Calculations on coloradoite (HgTe) with PET-OMat-S (machine-learned potential) yield a volume of 37.1 Å³/atom. Measurements on HgTe (F-43m) find a volume of 33.85 Å³/atom (diffraction).
With r2SCAN, we obtain for Cs2K2BeSb2 (R-3m) (on the lattice of Cs2K2BeAs2) a mean distance to the nearest neighbour of 2.966 Å and a mean distance from the Sb site to its first shell of neighbours of 2.204 Å.
Calculations on AgCdVSO3 (P1) with HSE06 yield a volume of 19.1 Å³/atom.
Calculations on GeCu2O4 (C2/c) (+2.4% uniaxial strain along [100], other dimensions held) with PBEsol+DMFT yield a largest lasting moment of a d shell in the paramagnet of 0.863 μB and a largest instantaneous moment of a d shell of 0.943 μB.
Calculations on TiCu2Ag (P4mm) with PBEsol yield an elastic constant C13 of 135.2 GPa, an elastic constant C33 of 166.3 GPa, an elastic constant C44 of 84.78 GPa, a Drude plasma energy (mean over directions) of 5.185 eV, a Drude plasma energy (in the basal plane) of 5.491 eV and a Drude plasma energy (along c) of 4.512 eV.
Calculations on Na2LiSb (F-43m) with optB88-vdW yield a volume of 23.0 Å³/atom.
With G0W0+BSE, we obtain for Ca2PbBr6 (C2/m) (+2.4% biaxial strain in the (001) plane) a binding energy of the lowest direct exciton of 0.679 eV, an energy of the lowest bright exciton of 4.310 eV and a refractive index at 589 nm with excitons of 2.040.
Calculations on LaRhBN (P4/nmm) with LDA yield a formation energy of -1.30 eV/atom.